MoTe (P63/m) by r2SCAN+rVV10 → volume 27.2 A^3/atom
CoFeO(PO4) (C2/c) by r2SCAN+U → volume 11.1 A^3/atom [experiment: CoFeO(PO4) (Pnma): volume 10.90 Å³/atom (diffraction)]
ReMnB (Fmmm) by DFT (r2SCAN) → volume 10.9 A^3/atom
Li6AsF3 (Cmcm) by DFT (r2SCAN) → volume 10.7 A^3/atom
Ca3La3Sb4 (Pmc21) by DFT (r2SCAN) → volume 34.4 A^3/atom
Na2CaFe2O5 (P-1) by r2SCAN+U → volume 11.2 A^3/atom
Ba2MnSiO6 (P21/m) by r2SCAN+U → volume 14.4 A^3/atom
TiNiAl (Cmcm) by DFT (r2SCAN) → volume 13.8 A^3/atom
(H3O)MgAlF6 (Ima2) by r2SCAN+rVV10 → volume 10.2 A^3/atom
BaMnFe3O7 (Cc) by hybrid DFT (HSE06) → volume 13.2 A^3/atom
ordered Fe3In0.5Ga0.5H (Fm-3m) by DFT (r2SCAN) → volume 10.8 A^3/atom
NaCaCr2O6 (Pc) by r2SCAN+U → volume 11.3 A^3/atom
HfTaCN (P4/mmm) by DFT (r2SCAN) → volume 11.4 A^3/atom
Ni2Al2Si (P-3m1) by DFT (r2SCAN) → volume 12.9 A^3/atom
Mn3RhSi (P21) by DFT-PBE → volume 12.9 A^3/atom
AcCu3Te3 (R-3) by DFT (r2SCAN) → volume 26.7 A^3/atom
Ge3O4F4 (P2/m) by DFT (r2SCAN) → volume 10.6 A^3/atom
Co2Be7Si2 (R3m) by DFT-PBE → volume 8.8 A^3/atom
Cl2O7 (C2/c) by r2SCAN+D4 → volume 14.0 A^3/atom
Na2NiTe2 (C2/m) by r2SCAN+rVV10 → volume 26.3 A^3/atom
CeFeCoP2 (I-4m2) by DFT (r2SCAN) → volume 14.7 A^3/atom
nitrosyl chloride (Pnma) by r2SCAN+D4 → volume 18.5 A^3/atom
Ca2BN2Cl (Pnma) by DFT (r2SCAN) → volume 16.9 A^3/atom [experiment: volume 16.94 Å³/atom (diffraction)]
TbAuSi (P63/mmc) by DFT-PBE → volume 21.0 A^3/atom